## InBPSb (space group R3m)
PET-MAD-S 1.6 (machine-learned potential) results
remark: without LO-TO splitting
highest phonon wavenumber at q = 0 (without LO–TO splitting): 687 cm^-1

## LiIrGa2 (space group Fm-3m), at 6 GPa
PBEsol results
remark: without LO-TO splitting
highest phonon wavenumber at q = 0 (without LO–TO splitting): 407 cm^-1

## ZnSiN2 (space group P3m1)
PBE+D3(BJ) results
remark: without LO-TO splitting
highest phonon wavenumber at q = 0 (without LO–TO splitting): 1010 cm^-1

## NiSi₃P₄ (space group I4̄2m), -1% isotropic strain within the (001) plane
PBEsol results
remark: without LO-TO splitting
highest phonon wavenumber at q = 0 (without LO–TO splitting): 508 cm^-1

## GeSnSSe (space group R3m)
PET-OMAD-S (machine-learned potential) results
remark: without LO-TO splitting
highest phonon wavenumber at q = 0 (without LO–TO splitting): 219 cm^-1

## rock-salt cesium chloride (space group Fm3̄m)
PBE results
remark: without LO-TO splitting
highest phonon wavenumber at q = 0 (without LO–TO splitting): 87 cm^-1
experiment: CsCl (Pm-3m): highest zone-centre phonon = 101 cm⁻¹ (film, far-infrared transmission)

## BaScGeH (space group P6̄m2)
PBEsol results
remark: without LO-TO splitting
highest phonon wavenumber at q = 0 (without LO–TO splitting): 747 cm^-1

## ordered Ta₁.₅Nb₀.₅C (space group P3m1)
PET-MAD-S 1.6 (machine-learned potential) results
remark: without LO-TO splitting
highest phonon wavenumber at q = 0 (without LO–TO splitting): 611 cm^-1